formula	space group	case	functional	remark	result	expt.
chalcopyrite magnesium silicon arsenide	-	-	GGA-PBEsol	-	calculated band-gap energy 1.1 eV	optical gap 1.83 eV (at an unstated temperature)
(110)-oriented intermetallic ScZrRuFe surface	F-43m	4.5 Å thick	GGA-PBEsol	-	density of states N(E) averaged over approximately EF ± 0.2 eV 1.579 states/eV per atom; spin polarization near the Fermi level -48.84 %; largest single-site spin moment (m_max) 1.939 Bohr magnetons	-
Zn4S3Te	Cm	Cl-on-S substitution (site 5 of 6), sublattice concentration 1/12	GGA-PBEsol	-	calculated largest Eg near the Fermi energy 0.786 eV; calculated E_LUMO − E_HOMO 0.000 eV	-
BiSbTe3	R3m	-	HSE06	-	calculated smallest valence-to-conduction band gap at the same k-point 0.577 eV	-
Pd2Si	Fm-3m	Bi substituting for Si, 1 in 8	revTPSS	-	density of states N(E) averaged over approximately EF ± 0.4 eV 0.518 states/eV per atom	-
AgCuZnSiTe4	I-4	Ga-on-Si substitution, sublattice concentration 1/4	MACE-MPA-0 (machine-learned potential)	-	substitutional energy -0.8 eV	-
Sn3SiGe2N8	Cm	-	rev-vdW-DF2	doubtful: it includes the strain energy of another functional's geometry	E_f -0.1 eV atom⁻¹	-
NaFe2Sb2 (sodium iron antimonide)	I4/mmm	(100) face, 3.5 Å thick	GGA-PBEsol	-	specific surface energy 0.8 J/m2	-
intermetallic Ti5In2Bi	I4/mmm	Tl-on-In substitution, sublattice concentration 1/8	HSE06	-	substitutional energy 0.6 eV	-
TaSe2	R-3m	sheet, 1 layer	HSE06+D3(BJ)	-	calculated band-gap energy 0.0 eV	bulk TaSe2 (2H, P63/mmc): band gap 0 eV (a metal, no gap)
Ga6N2P3As	P3m1	Te-on-As substitution, sublattice concentration 1/4	GGA-PBEsol	doubtful	substitutional energy 1.0 eV	-
intermetallic NbPt12Al3	P4/mmm	neutral Al-site vacancy (site 2 of 2), 32-atom host supercell	GGA-PBEsol	-	density of states N(E) averaged over approximately EF ± 0.4 eV 0.563 states/eV per atom	-